{"formula": "Cu3Co", "sg": "No. 12", "xc": "EAM (force field)", "remark": "without LO-TO splitting", "maximum zone-center phonon frequency (no LO-TO splitting) [cm^-1]": 290}
{"formula": "FeSr2SeO6", "sg": "No. 225", "xc": "PET-OMat-S (machine-learned potential)", "remark": "without LO-TO splitting", "maximum zone-center phonon frequency (no LO-TO splitting) [cm^-1]": 653}
{"formula": "2H-gallium(III) arsenide", "case": "biaxially strained by +3% in the (0001) plane, cell otherwise fixed", "xc": "MACE-MPA-0 (machine-learned potential)", "remark": "without LO-TO splitting", "maximum zone-center phonon frequency (no LO-TO splitting) [cm^-1]": 224, "measured": "GaAs (P63mc): highest zone-centre phonon = 267 cm⁻¹ (nanostructure, Raman scattering at room temperature)"}
{"formula": "Bi2MnCd", "sg": "No. 129", "xc": "PET-OMat-S (machine-learned potential)", "remark": "not the ground state; without LO-TO splitting", "maximum zone-center phonon frequency (no LO-TO splitting) [cm^-1]": 150}
{"formula": "rock-salt ZrN", "sg": "Fm-3m", "xc": "GGA-PBEsol", "remark": "without LO-TO splitting", "maximum zone-center phonon frequency (no LO-TO splitting) [cm^-1]": 502}
{"formula": "Zn2SeTe", "sg": "R3m", "xc": "optB88-vdW", "remark": "without LO-TO splitting", "maximum zone-center phonon frequency (no LO-TO splitting) [cm^-1]": 211}
{"formula": "Cu3AgOS", "sg": "No. 160", "xc": "GGA-PBE", "remark": "without LO-TO splitting", "maximum zone-center phonon frequency (no LO-TO splitting) [cm^-1]": 533}
{"formula": "B2 AgMg", "case": "(111) plane strained biaxially by -1.5%", "xc": "GGA-PBEsol", "remark": "without LO-TO splitting", "maximum zone-center phonon frequency (no LO-TO splitting) [cm^-1]": 225}